First-principles data

With CHGNet 0.3.0 (machine-learned potential), we obtain for cerium monosilicide (#62) (uniaxially strained by -3% along [010]) an energy difference ΔE with respect to the unstrained lattice of 3.466 meV atom⁻¹ and an axial stress under uniaxial loading (tensile positive) of -1.541 GPa.
Calculations on LuPdIn (#189) (biaxially strained by -1% in the (0001) plane) with DFT (r2SCAN) yield a lattice constant a of 7.550 Å, a lattice constant c of 3.759 Å, a crystallographic density Dx of 10.64 g/cm3, a mean nearest-neighbour distance of 2.828 Å, a smallest first-neighbour distance of indium of 2.730 Å and a largest In–ligand distance in the first coordination shell of 2.824 Å. Experiment gives unstrained LuPdIn (P-62m) a = 7.62, c = 3.692 Å (room-temperature powder XRD).
With DFT-PBEsol, we obtain for Ge3Si3N8 (C2) (-1.5% biaxial strain in the (001) plane) a largest Si–ligand distance in the first coordination shell of 1.751 Å and a strain component in the direction normal to (001) of 0.890 %.
With DFT (LDA), we obtain for Pt4InGa (P-6m2) a crystallographic density Dx of 17.39 g/cm3, a mean nearest-neighbour distance of 2.595 Å, a lattice constant a of 4.383 Å, a lattice constant c of 5.538 Å and an average distance from the Pt site to the atoms in its nearest-neighbour shell of 2.824 Å.
With DFT-PBE, we obtain for Ag3Cu3Sn2 (#25) a lattice constant a of 4.561 Å, a unit cell dimension b of 5.933 Å, a lattice constant c of 5.074 Å, a crystallographic density Dx of 9.092 g/cm3 and a mean nearest-neighbour distance of 2.795 Å.
With DFT (LDA), we obtain for AlZrTaC3 (#5) a near-Fermi-level density of states (DOS, window half-width ≈ 0.4 eV) of 0.190 states/eV per atom.
With DFT-PBE, we obtain for La2FeGaO6 (P4/mmm) (remark: doubtful) a maximum local spin moment of 2.221 μB.
With PBE+D3, we obtain for P4O3S3 (C2) an average volume per atom of 19.3 Å³ per atom.
Calculations on AgInO2 (R-3m) with DFT-PBE yield a crystallographic density Dx of 7.643 g/cm3, a mean nearest-neighbour distance of 2.321 Å, a lattice constant a of 3.292 Å, a lattice constant c of 17.69 Å and a mean distance d_avg of the 6 nearest atoms from the Ag site of 2.613 Å. Measurements on it find a = 3.277, c = 18.878 Å (diffraction).
Calculations on CuCdS2 (#115) with MACE-MPA-0 (machine-learned potential) yield an average volume per atom of 21.7 Å³ per atom.
Calculations on Sr2PbTiO6 (#99) with rSCAN yield an average electron effective mass of 0.31 m_e.
With DFT (r2SCAN), we obtain for LaYSc2O6 (#164) (biaxially strained by -1% in the (0001) plane) a computed bandgap of 3.70 eV.
Calculations on PdNi3 (Cmmm) with EAM (force field) yield an arithmetic mean of the Voigt and Reuss shear moduli of 62.02 GPa, a Hill-averaged Young's modulus of 164.3 GPa, a Hill-averaged Poisson ratio of 0.325, a polycrystalline longitudinal sound velocity of 4.958 km s⁻¹, an aggregate shear-wave velocity VS of 2.525 km s⁻¹ and a ΘD (elastic) of 367.4 K.
Calculations on CsBaVO3 (#64) with DFT (r2SCAN) yield a maximum local spin moment of 1.700 μB.
Calculations on Ruddlesden-Popper dibarium stannate (#139) (biaxially strained by -1.5% in the (001) plane) with rigid-ion Morse (force field) yield a lowest zone-centre optic mode frequency (negative when imaginary) of 88.38 cm^-1.
With DFT-PBEsol, we obtain for Na3LiS4 (P-6m2) (-3% uniaxial strain along [0001]) (remark: doubtful) a static dielectric constant ε0 of 9.0.
Calculations on ZnGePAs (P3m1) with MACE-MPA-0 (machine-learned potential) (remark: without LO-TO splitting) yield a highest Γ-point phonon frequency of 352 cm^-1.
Calculations on B2 NiMn with DFT-PBEsol yield an average volume per atom of 11.8 Å³ per atom. In experiments on it, the volume is 13.23 Å³/atom (diffraction).
Calculations on ordered ZnGe0.5Si0.5N2 (#7) (biaxially strained by +1% in the (100) plane) with PET-OMat-S (machine-learned potential) yield an average volume per atom of 11.3 Å³ per atom.
With PBE+D3(BJ), we obtain for ZrPtSe4 (P-3m1) a near-Fermi-level density of states (DOS, window half-width ≈ 0.2 eV) of 0.175 states/eV per atom, an isotropically averaged Drude plasma energy of 1.565 eV, an intraband plasma frequency ωp (E ∥ ab) of 1.654 eV, a c-axis Drude plasma frequency of 1.371 eV, a (ρλ)_avg over directions of 67.41 10⁻¹⁶ Ω m² and a basal-plane resistivity scaling figure of merit (ρ0λ) of 57.04 10⁻¹⁶ Ω m².
With DFT (r2SCAN), we obtain for Ni3CuSn2 (#187) an average volume per atom of 13.9 Å³ per atom.
Calculations on ordered Sn0.25Si0.25Ge0.5 (#160) (biaxially strained by +1% in the (10-10) plane) with PET-OMAD-S (machine-learned potential) yield an average volume per atom of 25.0 Å³ per atom.
With DFT-PBEsol, we obtain for PbCdSSe (#25) an average volume per atom of 31.3 Å³ per atom.
Calculations on InGa2P2As (#44) with DFT-PBEsol yield an average volume per atom of 22.9 Å³ per atom.